DFT results

r2SCAN run on Si7C (space group P3m1), -1.6% uniaxial strain along [11-20] (remark: doubtful: it includes the strain energy of another functional's geometry) finished: energy relative to the unstrained structure = 1.083 meV per atom
PBE run on TiSiAs2O (space group Cm) (remark: doubtful: it includes the strain energy of another functional's geometry) finished: formation enthalpy = -0.9 eV atom⁻¹
WC run on FeCo2Pt3Ni2 (space group P4mm) finished: net magnetic moment μ = 1.1 μB per atom
PBEsol run on defect chalcopyrite CdGa2Se4, (001) biaxial strain, ε = -3% finished: average volume per atom = 25 Å³/atom [experimental value: unstrained CdGa2Se4 (I-4): volume 25.28 Å³/atom (diffraction)]
PET-OMat-S (machine-learned potential) run on Ge3Sb4 (space group P63/m) finished: G_VRH = 8.61 GPa, E_VRH = 23.23 GPa, elastic constant C11 = 31.75 GPa, elastic constant C12 = 19.69 GPa, elastic constant C13 = 21.86 GPa, elastic constant C33 = 44.40 GPa
PET-MAD-S 1.6 (machine-learned potential) run on HgZnSSe (space group P3m1), (0001) biaxial strain, ε = +1.6% (remark: without LO-TO splitting) finished: highest-frequency Γ mode without LO–TO splitting = 301 cm^-1
r2SCAN run on Pb2AlBiO6 (space group Fm-3m), external pressure of 8 GPa finished: average volume per atom = 12 Å³/atom
PBE run on RbKRe4As4 (space group C2/m), +1.5% biaxial strain in (010), no Poisson relaxation finished: density of states N(E) averaged over approximately EF ± 0.2 eV = 0.497 states/eV per atom